Calculated properties

- MgCdZn4Te6 (magnesium cadmium zinc telluride) (space group P3m1, No. 156), neutral Te vacancy (V_{Te}) (site 1 of 6), 48-atom supercell: r2SCAN0 theoretical largest energy gap near the Fermi level 2.333 eV, theoretical gap between the highest occupied and lowest unoccupied levels 2.333 eV
- 2H-BaNiO3 (space group P63/mmc), Pt substituting for Ni, 1 in 6: DFT (LDA) theoretical largest energy gap near the Fermi level 0.997 eV, theoretical gap between the highest occupied and lowest unoccupied levels 0.997 eV
- Mg2Cd2S3Se (space group Cm), neutral Mg vacancy (next to 4 S), 32-atom cell: AM05 (remark: doubtful: the moment doesn't fit the electron count, so bands are partly filled on this k-mesh) theoretical largest energy gap near the Fermi level 1.589 eV, theoretical gap between the highest occupied and lowest unoccupied levels 0.000 eV
- Cu2ZnSiSSe3 (space group Cm, No. 8), Ga incorporated on the Zn sublattice (Ga_{Zn}), 1 of 4 replaced: hybrid DFT (HSE06) theoretical largest energy gap near the Fermi level 0.985 eV, theoretical gap between the highest occupied and lowest unoccupied levels 0.000 eV
- SrB2PtO6 (space group R-3, No. 148), Co incorporated on the B sublattice (Co_{B}), 1 of 8 replaced: WC (remark: doubtful) theoretical largest energy gap near the Fermi level 0.813 eV
- MoSSe (space group Pmma, No. 51), neutral S-on-Se antisite (S_{Se}), 24-atom supercell: rev-vdW-DF2 theoretical largest energy gap near the Fermi level 0.788 eV, theoretical gap between the highest occupied and lowest unoccupied levels 0.788 eV; vs observed: MoSSe (P3m1): optical gap 1.68 eV (film, 1 layer, photoluminescence)
- beta-V2O5 (space group P21/m): HSE06+D3(BJ) theoretical largest energy gap near the Fermi level 3.018 eV, theoretical gap between the highest occupied and lowest unoccupied levels 3.018 eV; vs observed: V2O5 (Pmmn): band gap 2.3 eV
- Sc6ReO12 (scandium rhenium oxide) (space group R-3, No. 148), neutral Sc vacancy (V_{Sc}), 38-atom supercell: hybrid DFT (HSE06) theoretical largest energy gap near the Fermi level 1.905 eV, theoretical gap between the highest occupied and lowest unoccupied levels 1.905 eV, net magnetic moment of the simulation cell (spin only) 1 Bohr magnetons
- Sn2Nb2O7 (tin niobium oxide) (space group C2/m, No. 12), Ga incorporated on the Sn sublattice (Ga_{Sn}), x_Ga = 12.5%: DFT-PBEsol (remark: doubtful: it relaxed to a cell whose proportions differ from the given one's by over 8%) theoretical largest energy gap near the Fermi level 0.362 eV, theoretical gap between the highest occupied and lowest unoccupied levels 0.297 eV; vs observed: undoped Sn2Nb2O7 (pyrochlore, cubic, Fd-3m): band gap 2.22 eV (powder, UV-vis diffuse reflectance)
- RbScHgF6 (rubidium scandium mercury fluoride) (space group P312, No. 149), O incorporated on the F sublattice (O_{F}), x_O = 5.56%: hybrid DFT (HSE06) theoretical largest energy gap near the Fermi level 3.228 eV, theoretical gap between the highest occupied and lowest unoccupied levels 3.228 eV, net magnetic moment of the simulation cell (spin only) 1 Bohr magnetons, largest local spin magnetic moment μ_spin 0.893 Bohr magnetons
- LiF2H (space group P63/mmc), neutral F vacancy, 32-atom cell: ωB97X theoretical largest energy gap near the Fermi level 8.111 eV, theoretical gap between the highest occupied and lowest unoccupied levels 8.111 eV, net magnetic moment of the simulation cell (spin only) 1 Bohr magnetons, largest local spin magnetic moment μ_spin 0.336 Bohr magnetons
- Zn3Mo2O9 (zinc molybdenum oxide) (space group P2_1/m, No. 11), Bi incorporated on the Zn sublattice (Bi_{Zn}) (site 2 of 3), 1 of 6 replaced: DFT-PBEsol theoretical largest energy gap near the Fermi level 2.490 eV, theoretical gap between the highest occupied and lowest unoccupied levels 0.126 eV
- ilmenite ZnSnO3, P incorporated on the Zn sublattice (P_{Zn}), x_P = 12.5%: hybrid DFT (HSE06) theoretical largest energy gap near the Fermi level 1.635 eV, theoretical gap between the highest occupied and lowest unoccupied levels 0.000 eV; vs observed: undoped ZnSnO3 (R-3): band gap 3.7 eV (powder, optical absorption)
- NaSe2 (space group I-42d), Te substituting for Se (4-fold site), 1 in 32: DD-RSH-CAM theoretical largest energy gap near the Fermi level 2.447 eV, theoretical gap between the highest occupied and lowest unoccupied levels 2.447 eV
- CdAlSbTe (space group R3m, No. 160): hybrid DFT (HSE06) theoretical largest energy gap near the Fermi level 1.670 eV, theoretical gap between the highest occupied and lowest unoccupied levels 1.670 eV
- GaAl3N4 (gallium aluminum nitride) (space group I-42m, No. 121), neutral Al vacancy (V_{Al}) (site 1 of 2), 40-atom supercell: DFT-PBEsol theoretical largest energy gap near the Fermi level 2.550 eV, theoretical gap between the highest occupied and lowest unoccupied levels 0.723 eV; vs observed: Al0.75Ga0.25N (alloy, wurtzite, P63mc): band gap 5.25 eV (film, 300 K, deep-UV photoluminescence)
- Ge2STe (space group R3m, No. 160), Bi incorporated on the Te sublattice (Bi_{Te}), x_Bi = 14.3%: DFT-PBEsol theoretical largest energy gap near the Fermi level 0.324 eV, theoretical gap between the highest occupied and lowest unoccupied levels 0.000 eV
- MgHgZn2Se4 (magnesium mercury zinc selenide) (space group I-42m, No. 121): hybrid DFT (HSE06) theoretical largest energy gap near the Fermi level 1.942 eV, theoretical gap between the highest occupied and lowest unoccupied levels 1.942 eV
- In4Se3S, freestanding sheet: hybrid DFT (HSE06) theoretical largest energy gap near the Fermi level 2.388 eV, theoretical gap between the highest occupied and lowest unoccupied levels 2.388 eV
- Mg2Zn5S6Se (space group R3m, No. 160): DFT (LDA) theoretical largest energy gap near the Fermi level 1.554 eV, theoretical gap between the highest occupied and lowest unoccupied levels 1.554 eV
- Mg3SnSe4 (magnesium tin selenide) (space group I-42m, No. 121), Pb incorporated on the Sn sublattice (Pb_{Sn}), 1 of 5 replaced: DFT-PBEsol theoretical largest energy gap near the Fermi level 1.079 eV, theoretical gap between the highest occupied and lowest unoccupied levels 1.079 eV
- Cd2Zn4S5Se (space group Cm), neutral Zn vacancy (site 4 of 4), 36-atom cell: PBEsol+D3(BJ) theoretical largest energy gap near the Fermi level 1.205 eV, theoretical gap between the highest occupied and lowest unoccupied levels 0.000 eV
- MgCd5Se6 (magnesium cadmium selenide) (space group R3, No. 146), S incorporated on the Se sublattice (S_{Se}) (site 2 of 4), 1 of 12 replaced: hybrid DFT (HSE06) theoretical largest energy gap near the Fermi level 1.922 eV, theoretical gap between the highest occupied and lowest unoccupied levels 1.922 eV
- HfZr2SnSe8 (hafnium zirconium tin selenide) (space group P-3m1, No. 164), neutral Hf vacancy (V_{Hf}), 48-atom supercell: HSE06+D3(BJ) (remark: doubtful: the cell, or its vacuum, may be too small for this result) theoretical largest energy gap near the Fermi level 0.806 eV, theoretical gap between the highest occupied and lowest unoccupied levels 0.806 eV